r2SCAN predicts that orthorhombic K₂PbCu(NO₂)₆ (space group Fmmm, no. 69) has an rms vibrational amplitude of K in the a direction at 298 K of 0.209 Å, a square root of the b-axis mean-square displacement of K at 298 K of 0.205 Å, a √⟨u_c²⟩ of K at 298 K of 0.236 Å, an rms vibrational amplitude of Pb in the a direction at 298 K of 0.112 Å, a square root of the b-axis mean-square displacement of Pb at 298 K of 0.112 Å and a √⟨u_c²⟩ of Pb at 298 K of 0.117 Å. r2SCAN predicts that cubic K₃SbO₃ (space group P2₁3, no. 198) has a Froehlich coupling parameter of the electron polaron of 6.30, a Fröhlich electron-phonon coupling parameter for holes of 19.2 and a mean longitudinal optical phonon energy of 36 meV. r2SCAN+rVV10 predicts that rhombohedral CdS (space group R3m, no. 160) has a V/N of 25.0 A^3/atom. Experimentally, CdS (F-43m) has a volume of 24.81 Å³/atom (diffraction). HSE06 with spin–orbit coupling gives electron transport in orthorhombic Th₂B₂C₃ (space group Pnnm, no. 58) a thermoelectric power (TEP) at 900 K with doping of 1e+18 per cubic centimetre of -27 μV/K, a thermoelectric power (TEP) at 900 K with doping of 1e+19 per cubic centimetre of -27 μV/K, a thermoelectric power (TEP) at 900 K with doping of 1e+20 per cubic centimetre of -27 μV/K and a thermoelectric power (TEP) at 900 K with doping of 1e+21 per cubic centimetre of -29 μV/K. r2SCAN gives monoclinic Pb₂TiO(SeO₃)₂ClF (space group P2₁, no. 4) a second-order elastic constant C46 of 10.4 GPa. r2SCAN gives orthorhombic VRhAs (space group Pnma, no. 62) (T = 600 K) a cubic anharmonic force as a percentage of the harmonic force at classical thermal displacements of 25, a percent of heat-carrying phonon scattering due to four-phonon processes of 7 and a percentage contribution of tunneling to thermal conductivity of 5. r2SCAN+U and HSE06 gives RbCoF3 (space group Cmcm) a static εr of 6.4. In experiments on RbCoF3 (Pm-3m), the static permittivity is 6.32 (infrared reflectivity fit). HSE06 with spin–orbit coupling predicts that triclinic Cu₄In₃AlSe₈ (space group P1, no. 1) has a S (undoped, highest-σ direction, 600 K) of -625 μV/K, a S (undoped, highest-σ direction, 900 K) of -410 μV/K, a Seebeck coefficient S of the undoped material at 600 K along the axis of second-highest conductivity of -642 μV/K, a Seebeck coefficient S of the undoped material at 900 K along the axis of second-highest conductivity of -438 μV/K, a thermoelectric power of the undoped crystal along its least conducting principal axis at 600 K of -599 μV/K and a thermoelectric power of the undoped crystal along its least conducting principal axis at 900 K of -392 μV/K. r2SCAN gives tetragonal CuBe₂GaS₄ (space group I4̄2m, no. 121) a second-order elastic constant C11 of 138 GPa, a second-order elastic constant C12 of 66.9 GPa, a second-order elastic constant C13 of 70.4 GPa, a second-order elastic constant C33 of 143 GPa, a second-order elastic constant C44 of 68.5 GPa and a second-order elastic constant C66 of 66.0 GPa. r2SCAN with spin–orbit coupling gives electron transport in cubic Y₄C₃ (space group I4̄3d, no. 220) (remark: The undoped crystal's own electrons and holes change the coefficient by 10 μV/K or more up to 10¹⁸ per cm³ at 900 K, and the second set's often at heavier doping and lower temperature too. Those values hang on the gap, and on giving electrons and holes the same relaxation time. r2SCAN usually makes a gap too narrow. HSE06 gives these bands a gap of 1.13 eV) a thermoelectric power (TEP) at 900 K with doping of 1e+18 per cubic centimetre of -233 μV/K, a thermoelectric power (TEP) at 900 K with doping of 1e+19 per cubic centimetre of -426 μV/K, a thermoelectric power (TEP) at 900 K with doping of 1e+20 per cubic centimetre of -247 μV/K and a thermoelectric power (TEP) at 900 K with doping of 1e+21 per cubic centimetre of -111 μV/K. r2SCAN+rVV10 predicts that Al2Te2Se (space group Imm2) has an isochoric specific heat capacity (298 K) of 0.294 J/g·K. r2SCAN+U and HSE06 gives K6Co2O5 (space group P42/mnm) an optical permittivity ε_opt of 2.91, a refractive index of 1.71, a double refraction of 0.033, a reflectivity below the band gap of 0.068, an optical polarizability of 23.7 Å³ per formula unit and a largest ωLO among the polar modes of 684 cm^-1.